Calculated properties

Task: estimate the rVV10 result for MoO₃-II (No. 11) (+1.6% strain applied along the [010] axis) (remark: without LO-TO splitting).
Answer: maximum zone-center phonon frequency (no LO-TO splitting) 992 cm-1
Experimentally, unstrained MoO3 (orthorhombic alpha, Pnma) has a highest zone-centre phonon of 996 cm⁻¹ (300 K, micro-Raman).

Task: estimate the PET-MAD-S 1.6 (machine-learned potential) result for HfTeF₂ (No. 123) (under biaxial strain of +2% in the (001) plane, other dimensions fixed) (remark: without LO-TO splitting).
Answer: maximum zone-center phonon frequency (no LO-TO splitting) 312 cm-1

Q: What does GGA-PBEsol give for fluorite-type MgF₂ (remark: without LO-TO splitting)?
A: The maximum zone-center phonon frequency (no LO-TO splitting) is 392 cm-1.
When MgF2 (rutile, P42/mnm) is measured, the highest zone-centre phonon is 511.2 cm⁻¹ (single crystal, 300 K, Raman spectroscopy).

Task: estimate the GFN1-xTB (tight binding) result for SiGe (P3m1) (-1% biaxial strain in the (10-10) plane) (remark: without LO-TO splitting).
Answer: maximum zone-center phonon frequency (no LO-TO splitting) 444 cm-1
Experimentally, Si0.5Ge0.5 (diamond-type random alloy, Fd-3m) has a highest zone-centre phonon of 490 cm⁻¹ (film, 300 K, Raman scattering).

Task: estimate the LAK result for MgZnO2 (P4/mmm) (+3% biaxial strain in the (001) plane) (remark: doubtful; without LO-TO splitting).
Answer: maximum zone-center phonon frequency (no LO-TO splitting) 559 cm-1

Task: estimate the GGA-PBE result for MgZnSn2O6 (R3) (remark: without LO-TO splitting).
Answer: maximum zone-center phonon frequency (no LO-TO splitting) 590 cm-1

Task: estimate the SevenNet-0 (machine-learned potential) result for WTa₂ (No. 69) (remark: without LO-TO splitting).
Answer: maximum zone-center phonon frequency (no LO-TO splitting) 133 cm-1

Task: estimate the MACE-MPA-0+D3(BJ) (machine-learned potential) result for KScTi2O6 (I-42m) (remark: without LO-TO splitting).
Answer: maximum zone-center phonon frequency (no LO-TO splitting) 798 cm-1

Q: What does PET-MAD-S 1.6 (machine-learned potential) give for SiGe₂C (No. 115) (uniaxially strained by +1.5% along [100], zero transverse strain) (remark: without LO-TO splitting)?
A: The maximum zone-center phonon frequency (no LO-TO splitting) is 576 cm-1.

Task: estimate the GGA-PBEsol result for fluorite-type NiSi₂ (under 16 GPa) (remark: without LO-TO splitting).
Answer: maximum zone-center phonon frequency (no LO-TO splitting) 384 cm-1

Task: estimate the MACE-MPA-0 (machine-learned potential) result for KLaHf2O6 (Pmm2) (remark: without LO-TO splitting).
Answer: maximum zone-center phonon frequency (no LO-TO splitting) 761 cm-1

Task: estimate the PET-OMat-S (machine-learned potential) result for RhNi₂Ag (No. 156) (remark: without LO-TO splitting).
Answer: maximum zone-center phonon frequency (no LO-TO splitting) 263 cm-1

Task: estimate the PET-MAD-S 1.6 (machine-learned potential) result for B20 CoSi (P213) (remark: without LO-TO splitting).
Answer: maximum zone-center phonon frequency (no LO-TO splitting) 439 cm-1
In experiments on it, the highest zone-centre phonon is 423.4 cm⁻¹ (B20 cubic, single crystal, 40 K, inelastic neutron scattering).

Q: What does MACE-MPA-0 (machine-learned potential) give for Mg₆CdZnS₈ (No. 65) (remark: without LO-TO splitting)?
A: The maximum zone-center phonon frequency (no LO-TO splitting) is 333 cm-1.

Task: estimate the MACE-MPA-0 (machine-learned potential) result for Pt2Si3 (P63/mmc) (-0.75% biaxial strain in the (0001) plane) (remark: without LO-TO splitting).
Answer: maximum zone-center phonon frequency (no LO-TO splitting) 333 cm-1

Q: What does PET-OMAD-S (machine-learned potential) give for GeBiGaTe₄ (No. 119) (remark: without LO-TO splitting)?
A: The maximum zone-center phonon frequency (no LO-TO splitting) is 149 cm-1.

Q: What does AM05 give for HgZnS2 (R3m) (remark: without LO-TO splitting)?
A: The maximum zone-center phonon frequency (no LO-TO splitting) is 343 cm-1.

Task: estimate the r2SCAN meta-GGA result for rock-salt NbC (Fm-3m) (at 4.5 GPa) (remark: without LO-TO splitting).
Answer: maximum zone-center phonon frequency (no LO-TO splitting) 516 cm-1
In experiments on NbC (Fm-3m) at ambient pressure, the zone-centre TO phonon is 17 THz (zone-centre optical mode, TO and LO not distinguished).

Task: estimate the GGA-PBE result for MgSiAs₂ (No. 156) (remark: without LO-TO splitting).
Answer: maximum zone-center phonon frequency (no LO-TO splitting) 421 cm-1

Q: What does GFN1-xTB (tight binding) give for SiGe₉ (No. 44) (remark: without LO-TO splitting)?
A: The maximum zone-center phonon frequency (no LO-TO splitting) is 308 cm-1.

Q: What does MACE-MPA-0 (machine-learned potential) give for Ge₂ZrTiO₆ (No. 25) (remark: without LO-TO splitting)?
A: The maximum zone-center phonon frequency (no LO-TO splitting) is 815 cm-1.

Q: What does PET-OMat-S (machine-learned potential) give for MnNi₃F₈ (No. 10) (remark: without LO-TO splitting)?
A: The maximum zone-center phonon frequency (no LO-TO splitting) is 513 cm-1.

Task: estimate the PBE+D3(BJ) result for Li₃In (No. 225) (lattice parameters set to Li₃Hg values) (remark: without LO-TO splitting).
Answer: maximum zone-center phonon frequency (no LO-TO splitting) 400 cm-1

Task: estimate the GGA-PBE result for ScGaN₂ (No. 166) (remark: without LO-TO splitting).
Answer: maximum zone-center phonon frequency (no LO-TO splitting) 645 cm-1